Compound & Space group & System & Method & Remark & Result & measured \\
\hline
zincblende boron phosphide & - & [001] axis strained by -3.6%, remaining dimensions unchanged & DFT (LDA) & - & calculated smallest valence-to-conduction band gap at the same k-point 3.084 eV & BP (F-43m): smallest direct gap = 4.25 eV (film, photo- and electroreflectance) \\
cubic magnesium hexafluorozirconate & - & - & TM & - & E_form -3.73 eV per atom & - \\
vanadium digermanide & I4/mmm & - & DFT-r2SCAN & without LO-TO splitting & highest optical phonon frequency at Γ 246 cm^-1 & - \\
SrPdO3 & P6322 & - & DFT-r2SCAN & - & average volume per atom 15.3 A^3/atom & - \\